Calculated properties

When TiW6Al (space group R-3m, rhombohedral) is calculated with PET-OMat-S (machine-learned potential), the atomic volume is 15.9 Å^3/atom.
We ran HSE06 on V4O9 (space group Pnma, orthorhombic) (+1.5% uniaxial deformation along [010]) and found that its atomic volume is 12.0 Å^3/atom. Measurements on unstrained V4O9 (Pnma) find a volume of 11.76 Å³/atom (diffraction).
When Nb4Ga2GeC (space group P-3m1, trigonal) is calculated with PBEsol, the atomic volume is 15.5 Å^3/atom.
When Pb7STe6 (space group R-3m, rhombohedral) is calculated with r2SCAN, the atomic volume is 33.6 Å^3/atom.